{"formula": "CsCl-type MoTa", "xc": "GGA-PBEsol", "lattice constant a [Å]": 3.196, "density [g/cm³]": 14.09, "mean distance to the nearest neighbour [Å]": 2.768}
{"formula": "AlLiSi", "sg": "F-43m, cubic", "case": "at 7.5 GPa", "xc": "r²SCAN", "lattice constant a [Å]": 5.728, "density [g/cm³]": 2.191, "mean distance to the nearest neighbour [Å]": 2.480, "shortest distance from Si to its first shell of neighbours [Å]": 2.480, "longest distance from Si to its first shell of neighbours [Å]": 2.480, "change in volume [%]": -8.954, "measured": "AlLiSi (MgAgAs type, F-43m) at ambient pressure: a = 5.922 Å"}
{"formula": "Au", "sg": "Fm-3m", "xc": "GGA-PBEsol", "lattice constant a [Å]": 4.082, "density [g/cm³]": 19.24, "mean distance to the nearest neighbour [Å]": 2.886, "shortest distance from Au to its first shell of neighbours [Å]": 2.886, "longest distance from Au to its first shell of neighbours [Å]": 2.886, "measured": "a = 4.08 Å (fcc), density = 19281 kg/m³, or 19.281 g/cm³ (hard drawn)"}
{"formula": "1T-LiTiS2", "sg": "P-3m1", "xc": "GGA-PBEsol", "lattice constant a [Å]": 3.383, "lattice constant c [Å]": 6.155, "density [g/cm³]": 3.236, "mean distance to the nearest neighbour [Å]": 2.465, "measured": "a = 3.455, c = 6.195 Å"}
{"formula": "TaRuCo2", "sg": "P4/mmm", "xc": "GGA-PBEsol", "lattice constant a [Å]": 3.698, "lattice constant c [Å]": 3.662, "density [g/cm³]": 13.26, "mean distance to the nearest neighbour [Å]": 2.602}
{"formula": "rock-salt ILi", "xc": "GGA-PBEsol", "lattice constant a [Å]": 5.901, "density [g/cm³]": 4.327, "mean distance to the nearest neighbour [Å]": 2.950, "shortest distance from I to its first shell of neighbours [Å]": 2.950, "longest distance from I to its first shell of neighbours [Å]": 2.950, "measured": "a = 6 Å (rock salt, X-ray diffraction), density = 4.08 g/cm³ (theoretical density)"}
{"formula": "C2HfSi", "sg": "P3m1, trigonal", "case": "+2% uniaxial strain along [1-100]", "xc": "GGA-PBEsol", "lattice constant a [Å]": 3.410, "lattice constant c [Å]": 5.273, "density [g/cm³]": 7.292, "mean distance to the nearest neighbour [Å]": 1.947, "shortest distance from C to its first shell of neighbours [Å]": 1.852, "longest distance from C to its first shell of neighbours [Å]": 2.227}
{"formula": "CaP2Zn2", "sg": "P-3m1, trigonal", "case": "-2% uniaxial strain along [0001]", "xc": "GGA-PBEsol", "lattice constant a [Å]": 4.002, "lattice constant c [Å]": 6.598, "density [g/cm³]": 4.225, "mean distance to the nearest neighbour [Å]": 2.505, "shortest distance from P to its first shell of neighbours [Å]": 2.413, "longest distance from P to its first shell of neighbours [Å]": 2.477, "measured": "unstrained CaP2Zn2 (trigonal P-3m1 Zintl phase): a = 4.038, c = 6.836 Å (powder X-ray diffraction refinement)"}
{"formula": "CdHgS2", "sg": "P-4m2, tetragonal", "xc": "GGA-PBEsol", "lattice constant a [Å]": 4.151, "lattice constant c [Å]": 5.841, "density [g/cm³]": 6.223, "mean distance to the nearest neighbour [Å]": 2.532}
{"formula": "AlInN2", "sg": "P3m1, trigonal", "case": "+0.8% biaxial strain in the (0001) plane", "xc": "GGA-PBEsol", "lattice constant a [Å]": 3.333, "lattice constant c [Å]": 5.429, "density [g/cm³]": 5.397, "mean distance to the nearest neighbour [Å]": 1.960, "shortest distance from In to its first shell of neighbours [Å]": 2.101, "longest distance from In to its first shell of neighbours [Å]": 2.181}
{"formula": "GeSi2Sn", "sg": "Fmm2, orthorhombic", "case": "-0.5% uniaxial strain along [010]", "xc": "r²SCAN", "lattice constant a [Å]": 4.053, "lattice constant b [Å]": 9.658, "lattice constant c [Å]": 10.35, "density [g/cm³]": 4.057, "mean distance to the nearest neighbour [Å]": 2.446, "shortest distance from Si to its first shell of neighbours [Å]": 2.386}
{"formula": "delafossite CuGaO2", "sg": "R-3m", "case": "at 5 GPa", "xc": "GGA-PBEsol", "lattice constant a [Å]": 2.936, "lattice constant c [Å]": 17.08, "density [g/cm³]": 6.459, "mean distance to the nearest neighbour [Å]": 1.868, "shortest distance from O to its first shell of neighbours [Å]": 1.832, "longest distance from O to its first shell of neighbours [Å]": 1.975, "measured": "CuGaO2 (R-3m) at ambient pressure: density = 6.034 g/cm³ (X-ray); CuGaO2 (delafossite, R-3m) at ambient pressure: a = 2.977, c = 17.171 Å"}